Simulation summary

formula  symmetry  experimental value  theory  remark  average volume per atom [Å³ per atom]
Pd$_3$Lu  Pm$\bar{3}$m  volume = 16.43 Å³/atom (diffraction)  PET-MAD-S 1.6 (machine-learned potential)  -  16.6
Ba2N  R-3m  volume = 35.03 Å³/atom (293 K, diffraction)  DFT (r2SCAN)  -  35.5
Y$_3$LiS$_3$Te$_2$  P$\bar{6}$2m  -  DFT (PBEsol)  -  37.5
Ge5SiP6  Cm  -  MACE-MPA-0+D3(BJ) (machine-learned potential)  -  20.6
C15 Al$_2$Sc  Fd$\bar{3}$m  -  PET-OMAD-S (machine-learned potential)  -  17.8
WHfN$_2$  P$\bar{6}$m2  -  DFT (r2SCAN)  -  11.0
Ba2SrPbO  P4/mmm  -  DFT (PBEsol)  -  30.7
Zn$_4$Sr$_7$BaS$_{12}$  Pm  -  PET-MAD-S 1.6+D3(BJ) (machine-learned potential)  -  23.6
AlInO$_3$  R32  -  DFT (LDA)  -  10.3
SnGeO$_4$  I4$_1$md  -  SevenNet-l3i5 (machine-learned potential)  -  11.2
SrCa3  Pm-3m  -  DFT (PBE)  -  45.2
rock-salt boron nitride  -  BN (F-43m): volume = 5.91 Å³/atom (diffraction)  DFT (LDA)  -  5.2
rock-salt rubidium chloride  Fm$\bar{3}$m  volume = 35.63 Å³/atom (diffraction)  DFT (r2SCAN)  -  36.2
lonsdaleite germanium  -  Ge (Fd-3m): volume = 22.64 Å³/atom (298 K, diffraction)  DFT (LDA)  -  21.8
cobalt metastannate (CoSnO$_3$)  R$\bar{3}$  -  DFT (PBE)  -  11.7
cubic lead(II) titanate  -  PbTiO3 (P4mm): volume = 12.67 Å³/atom (158 K, diffraction)  MACE-MPA-0 (machine-learned potential)  -  12.6
AlGaSb$_2$  P3m1  -  PET-OMAD-S (machine-learned potential)  -  28.8
ZrPtSe4  P2/m  -  optB88-vdW  -  24.1
Zn$_3$CdMg$_2$O$_6$  R3  -  r2SCAN+rVV10  -  12.3
ferroelectric sodium nitrite  -  volume = 13.83 Å³/atom (diffraction)  PET-OMat-S+D3(BJ) (machine-learned potential)  -  13.2
chalcopyrite CdSiAs2  I-42d  -  DFT (r2SCAN)  -  23.9
BiAgKCsI$_4$Br$_2$  I$\bar{4}$m2  -  DFT (PBEsol)  -  39.6
Mn$_4$ZnCaSe$_8$  F$\bar{4}$3m  -  MACE-MPA-0 (machine-learned potential)  not the ground state  23.7
VAlC$_2$  P6$_3$mc  -  DFT (PBEsol)  -  11.5